DFT results

[HSE] NaCN (Cc), under 0.5 GPa: calculated band gap = 6.64 eV
[HSE] UAsSe (P4/nmm): calculated band gap = 0.00 eV; vs experimental value: band gap 0 eV (PbFCl type, metallic, no gap)
[HSE] Ba2TlVO6 (R-3) (remark: doubtful): calculated band gap = 2.60 eV
[HSE06+D3(BJ)] C2CuN2Se2 (C2/m), under 0.5 GPa (remark: doubtful): calculated band gap = 0.22 eV
[PET-OMat-S (machine-learned potential)] intermetallic Fe3MnCo2Ni6 (Pm) (remark: without LO-TO splitting): highest Γ-point phonon frequency = 288 cm-1
[r2SCANh] gallium telluride Ga2Te5 (Cmc21): calculated minimum direct band gap = 1.458 eV; vs experimental value: Ga2Te5 (I4/m): smallest direct gap 1.36 eV (film, optical absorption corrected for scattering)
[TASK] NaLa2O3H (Immm): effective mass of electrons = 0.92 m_0
[GGA-PBEsol] cadmium cobalt fluoride CdCoF5 (Immm), NSP calculation: V/N = 13.3 Å3/atom